DFT results

LaInCN2O2 (P3m1) by r2SCAN+rVV10 -> E_form -1.53 eV per atom
hexagonal CdZnSSe (P-6m2, #187) by PET-MAD-S 1.6 (machine-learned potential) -> E_form -0.62 eV per atom
orthorhombic TiAl (titanium aluminide) (Pnma, #62) by r²SCAN -> E_form -0.43 eV per atom [lab value: TiAl (P4/mmm): formation enthalpy -72.7 kJ/mol]
Rh3Pt6Zn2Cd (C2/m) by BLYP -> E_form -0.23 eV per atom
Mg7ZnGe4 (P-43m) by SevenNet-0 (machine-learned potential) -> E_form -0.24 eV per atom
AlB2PAs2 (Imm2) by PBEsol+D3 (remark: doubtful: it includes the strain energy of another functional's geometry) -> E_form -0.14 eV per atom
stannite Cu2HgSnSe4 (I-42m, #121) by optPBE-vdW -> E_form -0.25 eV per atom
hexagonal Ti4CuC2Sb (P-6m2, #187) by vdW-DF2 -> E_form -0.50 eV per atom
hexagonal LuCuO2 (P63/mmc, #194) by GGA-PBEsol -> E_form -2.38 eV per atom
orthorhombic KRbCdFCl3 (Imm2, #44) by GGA-PBEsol -> E_form -1.87 eV per atom
triclinic Ag2GaBSSe3 (P1, #1) by DFT-LDA -> E_form -0.29 eV per atom
Sr8IrRu3 (Pm-3m) by LAK (remark: doubtful: it includes the strain energy of another functional's geometry) -> E_form 0.35 eV per atom
rhombohedral BaPO3 (R3m, #160) by GGA-PBEsol -> E_form -2.33 eV per atom
orthorhombic GaAlPSb (Pmc21, #26) by DFT-LDA (remark: doubtful: it includes the strain energy of another functional's geometry) -> E_form -0.26 eV per atom
orthorhombic MgScB4 (Pmmm, #47), 1:1 superlattice by GGA-PBEsol -> E_form -0.52 eV per atom
trigonal SnGe2O6 (P-31m, #162) by r2SCAN+D3(BJ) -> E_form -1.87 eV per atom